Calculated properties

Crystal & Space group & System & Theory & Remark & Result & experiment \\
\hline
BAlN2 & R-3m & - & DFT-PBEsol & - & mass density 4.030 g/cm3; nearest-neighbor distance averaged over all atoms 1.861 Å; lattice constant a 2.676 Å; cell parameter along the c axis 13.12 Å; mean B-site bond distance (CN = 6) 1.827 Å & - \\
wurtzite CdSe & P6_3mc & under 3 GPa & DFT-HSE06 & - & calculated bandgap energy 1.44 eV & CdSe (hexagonal, P63mc) at ambient pressure: band gap 1.75 eV \\
ZrW3N4 & Pm-3m & - & DFT-PBEsol & - & V/N 10.4 A^3/atom & - \\
rhombohedral CaCN2 & R-3m & biaxially strained by -0.75% in the (0001) plane & DFT-PBEsol & - & bulk modulus 78 GPa & - \\
tetragonal Al3Cu & I4/mmm & - & DFT-PBEsol & - & bulk modulus 100 GPa & - \\
cubic Rb4IF3 & Pm-3m & - & PET-OMAD-S (machine-learned potential) & - & V/N 32.4 A^3/atom & - \\
tetragonal Ti2HfN3 & I4/mmm & - & DFT-PBEsol & - & bulk modulus 282 GPa & - \\
trigonal Al2Ni & P-3m1 & - & DFT-r2SCAN & - & formation energy -0.31 eV per atom & - \\
wurtzite ZnS & P6_3mc & biaxially strained by -3% in the (11-20) plane, cell otherwise fixed & rev-vdW-DF2 & - & orientationally averaged effective hole mass (harmonic average) 0.454 m0 & unstrained ZnS (P63mc): hole mass 1.4 m_e (along c, top) \\
CdTe & - & biaxially strained by +1% in the (001) plane & PET-MAD-S 1.6 (machine-learned potential) & without LO-TO splitting & highest-frequency Γ mode without LO–TO splitting 134 cm^-1 & unstrained CdTe (F-43m): highest zone-centre phonon 141 cm⁻¹ (Raman scattering) \\
trigonal AlGa2P3 & P3m1 & - & GFN1-xTB (tight binding) & - & V/N 22.1 A^3/atom & - \\
AlBNAs & R3m & +1.6% biaxial strain in the (10-10) plane & LAK & - & V/N 13.0 A^3/atom & - \\